Calculations on BaSrLuAsO₆ (No. 216) with DSH yield a computed band gap Eg of 6.71 eV.

Calculations on Ag₂HgSnS₂Se₂ (No. 42) (+2.4% biaxial (001) strain at constant perpendicular cell length) with r2SCAN meta-GGA yield a lowest optical-branch frequency at the BZ center (negative for an imaginary mode) of 22.86 cm^-1.

Calculations on ScGaAl2N4 (P4mm) (at 2 GPa) with r2SCAN meta-GGA (remark: without LO-TO splitting) yield a highest-frequency Γ mode without LO–TO splitting of 781 cm^-1.

With PET-OMat-S (machine-learned potential), we obtain for ThSi2-type YSi2 (I41/amd) (-1.5% biaxial strain in the (110) plane) a strain energy per atom of 4.473 meV per atom and a mean biaxial stress (tension positive) of -2.518 GPa.

With DFT (PBEsol), we obtain for Bi₄O₇ (No. 2) (remark: doubtful) a static dielectric constant of 38.2.

With HSE06 hybrid DFT, we obtain for Sr₄Zn (No. 221) a computed band gap Eg of 0.00 eV.

With GW (G0W0 from r2SCAN), we obtain for zinc telluride (No. 181) (uniaxially strained by -2.4% along [11̄00]) a computed band gap Eg of 1.43 eV. As measured, unstrained ZnTe (sphalerite, F-43m) has a band gap of 2.25 eV (at Γ).

With PET-OMAD-S (machine-learned potential), we obtain for CuAu₂In (No. 123) a volume per atom of 16.6 Å³ per atom.

Calculations on MnFe2Ni (P4/mmm) (at 2.5 GPa) with HSEsol yield a total magnetic moment per atom of 2.67 Bohr magnetons per atom.

Calculations on zirconium monocarbide (No. 191) with DFT-LDA yield a ΔEf of -0.18 eV atom⁻¹. Experimentally, ZrC (cubic, Fm-3m) has a formation enthalpy of -197 kJ/mol.

With DFT (PBEsol), we obtain for InGa₄BAs₆ (No. 156) a B0 of 71 GPa.

Calculations on VNi (No. 11) (uniaxially strained by +1.6% along [010]) with OFR2 yield a volume per atom of 11.6 Å³ per atom.

Calculations on BaY (No. 164) with r2SCAN meta-GGA yield a mean density of states in a window of roughly ±0.2 eV centred on EF of 1.443 states/eV per atom, an orientationally averaged unscreened plasma frequency of 2.157 eV, an unscreened plasma energy in the basal plane of 2.273 eV, a ħω_p,c of 1.905 eV, a directionally averaged resistivity–mean free path product of 29.67 10⁻¹⁶ Ω m² and a basal-plane ρλ of 26.43 10⁻¹⁶ Ω m².

With DFT-LDA, we obtain for Sn₅C (No. 187) a mean density of states in a window of roughly ±0.4 eV centred on EF of 0.325 states/eV per atom.

Calculations on HfSi₂C₃ (No. 156) with r2SCAN meta-GGA yield a volume per atom of 12.1 Å³ per atom.

With HISS, we obtain for Cs₂MoCl₅ (No. 123) (remark: not the ground state) a volume per atom of 35.2 Å³ per atom.

Calculations on Y₂TeS (No. 160) with TM (remark: doubtful: it includes the strain energy of another functional's geometry) yield a ΔEf of -1.84 eV atom⁻¹.

With r2SCAN meta-GGA, we obtain for CN (No. 58) (+0.5% biaxial strain parallel to (010)) a strain energy per atom of 0.890 meV per atom and a mean biaxial stress (tension positive) of 5.098 GPa.

Calculations on PtLi₂Cu₄ (No. 139) with LDA (VWN) yield a mean density of states in a window of roughly ±0.2 eV centred on EF of 0.272 states/eV per atom.

Calculations on Fe₂Co (No. 164) (+3% biaxial (0001) strain at constant perpendicular cell length) with PET-OMat-S (machine-learned potential) (remark: without LO-TO splitting) yield a highest-frequency Γ mode without LO–TO splitting of 258 cm^-1.

With DFT (PBEsol), we obtain for Sn₄Ge₇Si (No. 156) a mean density of states in a window of roughly ±0.4 eV centred on EF of 0.174 states/eV per atom, a GH of 28.34 GPa, a Young's modulus E in the Hill approximation of 72.81 GPa, a stiffness matrix element C11 of 90.60 GPa, a stiffness matrix element C12 of 41.42 GPa and a stiffness matrix element C13 of 31.13 GPa.

Calculations on SrRuO₄F (No. 12) with DFT (PBEsol) yield a ΔEf of -1.73 eV atom⁻¹.

Calculations on GaInSSe (R3m) with MACE-MPA-0 (machine-learned potential) (remark: doubtful: it relaxed to a cell whose proportions differ from the given one's by over 8%) yield a lowest optical-branch frequency at the BZ center (negative for an imaginary mode) of 51.26 cm^-1.

With vdW-DF3-opt1, we obtain for Cs3Au2I (Immm) (remark: without LO-TO splitting) a highest-frequency Γ mode without LO–TO splitting of 94 cm^-1.

Calculations on Ti₃WZn₂ (No. 123) with r2SCAN+D3(BJ)-ATM yield a volume per atom of 15.4 Å³ per atom.

Calculations on CNH₆F (No. 160) with PBEsol+D3 yield a lowest optical-branch frequency at the BZ center (negative for an imaginary mode) of 135.4 cm^-1.

With PBEsol+D3(BJ), we obtain for Sr₃SeTe₂ (No. 164) a mh* (harmonic average over directions) of 0.380 m₀.

Calculations on YGa (No. 63) with HSE06 hybrid DFT yield a ΔEf of -0.77 eV atom⁻¹. Experimentally, YGa (Cmcm) has a formation enthalpy of -140 kJ/mol (powder, high-temperature direct synthesis calorimetry).

Calculations on SrFeCoSi₂ (No. 119) with r2SCAN meta-GGA yield a lowest optical-branch frequency at the BZ center (negative for an imaginary mode) of 150.7 cm^-1.

Calculations on Ba₄SSe₃ (No. 65) (-1.2% biaxial strain parallel to (100)) with PET-OMAD-S+D3(BJ) (machine-learned potential) yield a strain energy per atom of 2.474 meV per atom and a mean biaxial stress (tension positive) of -1.014 GPa.

Calculations on Ti₄InC₂P (No. 187) with r2SCAN meta-GGA yield a computed band gap Eg of 0.00 eV.

Calculations on L12 TiRh₃ with PET-MAD-S 1.6 (machine-learned potential) (remark: without LO-TO splitting) yield a highest-frequency Γ mode without LO–TO splitting of 221 cm^-1.